DFT results

orthorhombic GdPd in Cmcm by HSE06+D3 -> volume 21.6 Å³ per atom [measured: volume = 22.41 Å³/atom (diffraction)]
chalcopyrite CuGaSe2 in I-42d by BLYP -> elastic constant C33 72.1 GPa, elastic constant C44 36.5 GPa, elastic constant C66 36.5 GPa
inverse spinel ferroferric oxide by vdW-DF2 -> bulk modulus 154 GPa [measured: bulk modulus = 184 GPa (spinel, powder, 298 K, isothermal, 3rd-order Birch-Murnaghan fit, K' free, high-pressure X-ray diffraction)]
chalcopyrite zinc tin antimonide, after r2SCAN+rVV10 structural relaxation by r2SCAN+rVV10 with independent particles and HSE06's gap, where absorption reaches 1 per μm -> computed optical gap 0.66 eV [measured: band gap = 0.4 eV (chalcopyrite)]
covellite copper monosulfide in P63/mmc by vdW-DF3-opt2 -> volume 16.9 Å³ per atom [measured: volume = 17.01 Å³/atom (diffraction)]
orthorhombic beryllium silicon nitride by r2SCAN, Reuss's bound at 300 K -> bulk modulus 227 GPa
monoclinic NaAsS2 in P21/c, geometry: r2SCAN by G0W0@r2SCAN -> computed least direct gap 2.57 eV [measured: band gap = 2.23 eV]
rock-salt LiCl in Fm-3m, on the r2SCAN structure by AFQMC -> cohesive energy 3.63 eV per atom [measured: cohesive energy = 689.66 kJ/mol (298.15 K, atomisation enthalpy at 298 K)]
B1 lanthanum antimonide by DFT-PBEsol -> computed band gap 0.00 eV [measured: band gap = 0 eV (NaCl type, a metal, no gap)]
wittichenite BiCu3S3 by r2SCAN-L -> volume 19.4 Å³ per atom [measured: volume = 19.26 Å³/atom (diffraction)]
delafossite LaCuO2 in R-3m by HSE06+D3 -> volume 17.6 Å³ per atom [measured: volume = 18.10 Å³/atom (diffraction)]
KTiO(AsO4) in Pna21 by revPBE+D3 (remark: of the electrons alone, at long wavelengths) -> refractive index 1.95, birefringence 0.139 [measured: size of the birefringence = 0.0863 (at 1064 nm)]
orthorhombic CsYCdSe3 in Cmcm by PBE+D3 -> lattice constant a 4.230 Å, lattice constant b 15.869 Å, lattice constant c 11.027 Å [measured: a = 4.239, b = 15.819, c = 11.064 Å (153 K, diffraction, on the paper's own axes)]
Cs2HgSe2 in Pbam by AM05 -> volume 42.3 Å³ per atom [measured: volume = 39.83 Å³/atom (100 K, diffraction)]
monoclinic dithallium tritelluride (Tl2Te3) in Cc by B3LYP (remark: it relaxed far from the starting structure) -> computed least direct gap 1.86 eV [measured: Tl2Te3 (C2/c): band gap = 0.7 eV]
trigonal CaZn2N2 in P-3m1 by revTPSS -> formation energy -0.40 eV per atom
tetragonal iridium oxide (IrO2) in P42/mnm by HSEsol -> formation energy -0.87 eV per atom [measured: formation enthalpy = -242 kJ/mol]
tetragonal zirconium dioxide by DFT-PBE -> static dielectric constant 91.8 [measured: static permittivity = 26 (tetragonal, ceramic, 298 K, at 100 kHz)]
t-sodium thiophosphate by HSEsol -> formation energy -1.00 eV per atom
antifluorite sodium selenide by rev-vdW-DF2 -> formation energy -1.09 eV per atom [measured: formation enthalpy = -343 kJ/mol (cubic, 298 K)]
orthorhombic Ba2GdInTe5 in Cmc21 by r2SCAN0 -> spin moment of Gd 7.07 μB
thiospinel CuV2S4 by rVV10 -> computed band gap 0.00 eV [measured: band gap = 0 eV (spinel, a metal, no gap)]
orthorhombic CsSc(SeO3)2 in Pnma, geometry: r2SCAN by DD-RSH-CAM with spin-orbit coupling -> computed band gap 7.83 eV [measured: optical gap = 5.2 eV (298 K, UV-vis diffuse reflectance)]
BaFe2Se3 in Pnma by vdW-DF3-opt2 -> volume 23.1 Å³ per atom [measured: volume = 25.21 Å³/atom (300 K, diffraction)]
scheelite-type calcium molybdate in I41/a by PBE+D3 -> bulk modulus 79 GPa [measured: bulk modulus = 83 GPa]
monoclinic CuNb3O8 in P21/c by revPBE+D3 -> lattice constant a 7.532 Å, lattice constant b 5.056 Å, lattice constant c 15.296 Å, cell angle β 107.19 degrees [measured: a = 7.536 Å (powder X-ray diffraction, on the paper's own axes)]
orthorhombic Fe3Al2Si4 in Cmcm by rVV10 -> spin moment of Fe 0.00 μB
L12 ScPt3 in Pm-3m by vdW-DF2 -> formation energy -1.06 eV per atom [measured: formation enthalpy = -380 kJ/mol]
perovskite BaZrS3 in Pnma, on the r2SCAN+rVV10 structure by TASK -> computed least direct gap 1.80 eV [measured: band gap = 1.73 eV (perovskite, direct, UV-Vis and photoluminescence)]
tetragonal barium copper sulfur fluoride (BaCuSF) in P4/nmm by r2SCAN0 -> computed least direct gap 3.74 eV [measured: band gap = 3.2 eV (298 K, bulk sample, undoped)]
Ba5Nb4O15 in P-3m1, on the r2SCAN structure by DD-RSH-CAM with spin-orbit coupling -> computed least direct gap 5.16 eV [measured: smallest direct gap = 3.9 eV (powder, diffuse reflectance)]
1T-TiSe2 in P-3m1 by r2SCANh -> computed least direct gap 0.59 eV [measured: TiSe2 (P-3c1): band gap = 0.15 eV (film, 1 layer, 10 K, ARPES)]